Simulation summary

| Formula | Space group | Case | Method | Remark | Result | expt. |
|---|---|---|---|---|---|---|
| MoPt2-type VNi2 | - | under 1.5 GPa pressure | MEAM (force field) | doubtful: it relaxed to a cell whose proportions differ from the given one's by over 8% | volume per atom 12.1 Å3/atom | VNi2 (Immm) at ambient pressure: volume 11.57 Å³/atom (diffraction) |
| orthorhombic Ti4CoAl7 | Imm2 | - | DFT-PBE | - | unit-cell parameter a 3.885 Å; b-axis lattice constant 3.914 Å; lattice constant c 24.25 Å; crystal density 3.957 g/cm^3; mean nearest-neighbor separation 2.716 Å; distance from titanium to the closest atom in its first coordination shell 2.678 Å | - |
| Sn3SSe5 | R3 | +1.5% biaxial strain in the (0001) plane | PBE+D3(BJ) | - | electron effective mass 0.27 m_0 | - |
| rhombohedral CdMnO2 | R-3m | - | DFT-PBE | - | magnetic moment per atom 1.24 μB per atom | - |